HSE06@PBE run on Cd₆S₅Se (#156), +0.8% equibiaxial strain in (101̄0) finished: calculated VBM–CBM gap = 1.62 eV
HSE06@PBE run on Mg₃SbH₃ (#221) finished: calculated VBM–CBM gap = 2.18 eV
DFT (PBE) run on Al₂Cu₂Pd₂Au₃ (#156), [0001] axis strained by +1.5%, remaining dimensions unchanged finished: calculated VBM–CBM gap = 0.00 eV
GFN1-xTB (tight binding) run on ordered MoS₁.₅Se₀.₅ (#31), -1.5% equibiaxial strain in (010) (remark: doubtful: it relaxed to a cell whose proportions differ from the given one's by over 8%) finished: calculated VBM–CBM gap = 0.97 eV; vs measured: MoS1.5Se0.5 (alloy, P63/mmc): optical gap = 1.79 eV (1 layer, photoluminescence)
hybrid DFT (HSE06) run on Ti2CO2 (I-4m2) finished: calculated VBM–CBM gap = 1.87 eV
HSE03 run on ordered W₀.₅Mo₀.₅S₂, two-dimensional crystal, uniaxial ΔL/L_0 = +2% along the in-plane direction orthogonal to a shortest lattice vector finished: calculated VBM–CBM gap = 2.09 eV
B3LYP run on VBiO₄ (#125), [100] axis strained by +2.4%, remaining dimensions unchanged finished: calculated VBM–CBM gap = 2.75 eV
DFT-LDA run on Al₂Zr₆CO (#12) finished: calculated VBM–CBM gap = 0.00 eV
GW (G₀W₀@PBE) run on rhombohedral GeSe (R3m) (remark: doubtful: the step to a band edge, which was taken from another method's bands, may not hold here) finished: calculated VBM–CBM gap = 0.16 eV; vs measured: GeSe (Pnma): band gap = 1.0 eV (single crystal, optical absorption)
DFT (r2SCAN) run on ordered Hf₀.₂₅Ti₀.₇₅O₂ (#115), at the lattice parameters of HfZr₃O₈ finished: calculated VBM–CBM gap = 2.18 eV
RPBE run on CoPd2Si6 (P-3m1) finished: calculated VBM–CBM gap = 0.00 eV
HSE06@PBE run on SnZn₂GeO₆ (#146), +1.6% equibiaxial strain in (0001) finished: calculated VBM–CBM gap = 3.05 eV
GW (G₀W₀@PBE) run on zinc blende CdSe, under 8 GPa pressure finished: calculated VBM–CBM gap = 1.58 eV; vs measured: CdSe (zincblende, F-43m) at ambient pressure: band gap = 1.7 eV (300 K)
HSE06@PBE run on PtSe₂, two-dimensional crystal finished: calculated VBM–CBM gap = 1.85 eV
HSE03 run on CdPbTe₂ (#156) finished: calculated VBM–CBM gap = 1.20 eV
DFT (r2SCAN) run on PtCoW₂ (#25), under 2 GPa pressure finished: calculated VBM–CBM gap = 0.00 eV
DFT (PBE) run on TiSe2 (Pca21), at 2 GPa (remark: doubtful: the gap is so narrow that the bands may be crossed or inverted) finished: calculated VBM–CBM gap = 0.09 eV; vs measured: TiSe2 (1T, normal state (1x1x1), P-3m1) at ambient pressure: band gap = 0.08 eV (300 K, ARPES)
DFT (r2SCAN) run on ordered Hf₀.₅Ti₀.₅Si (#26), +2.4% [100] uniaxial strain finished: calculated VBM–CBM gap = 0.00 eV
DFT (PBEsol) run on Ta₈CN₇ (#6), [100] axis strained by +3%, remaining dimensions unchanged finished: calculated VBM–CBM gap = 0.00 eV
DFT (PBE) run on Fe₆TaSi₆ (#65) (remark: doubtful) finished: calculated VBM–CBM gap = 0.00 eV
DFT (PBEsol) run on B6P5N (Cm), +3% shear strain between [100] and [010] finished: calculated VBM–CBM gap = 0.96 eV
HSE06@PBE run on HfSiO4 (R-3m), -0.75% biaxial strain in the (0001) plane finished: calculated VBM–CBM gap = 6.33 eV; vs measured: unstrained HfSiO4 (amorphous): band gap = 6.0 eV
PBE0@PBE run on tetragonal HfO₂, +1.6% equibiaxial strain in (001) finished: calculated VBM–CBM gap = 7.01 eV; vs measured: unstrained HfO2 (amorphous): band gap = 5.7 eV (electron energy loss spectroscopy)
DFT (PBE) run on SnP (P63/mmc), started as wurtzite finished: calculated VBM–CBM gap = 0.00 eV
DFT (PBEsol) run on ordered Ge₁.₅Si₁.₅N₄ (#159), +3% equibiaxial strain in (0001) finished: calculated VBM–CBM gap = 2.81 eV
DFT (PBE) run on CuGaO2 (Pna21), -0.5% biaxial strain in the (100) plane finished: calculated VBM–CBM gap = 0.21 eV; vs measured: unstrained CuGaO2 (Pna21): band gap = 1.47 eV (powder, diffuse reflectance absorption edge)
DFT (r2SCAN) run on MnSiN₂ (#33), +2.4% equibiaxial strain in (001) finished: calculated VBM–CBM gap = 2.33 eV; vs measured: unstrained MnSiN2 (Pna21): band gap = 3.5 eV (powder, diffuse reflectance)
TPSS run on orthorhombic MgSiN₂ finished: calculated VBM–CBM gap = 3.99 eV; vs measured: band gap = 5.6 eV (X-ray emission and absorption)
DFT (PBEsol) run on NbVO₄ (#119), -0.5% equibiaxial strain in (100) finished: calculated VBM–CBM gap = 0.00 eV
GFN1-xTB (tight binding) run on GeSi9 (I-4), -1.6% biaxial strain in the (001) plane finished: calculated VBM–CBM gap = 0.37 eV
PBE+D3(BJ) run on ordered SnS₁.₅Se₀.₅ (#8), +1.5% equibiaxial strain in (100) finished: calculated VBM–CBM gap = 0.82 eV
DFT (PBE) run on Ru₂AgNi (#99), at the lattice parameters of NiAgCu₂ finished: calculated VBM–CBM gap = 0.00 eV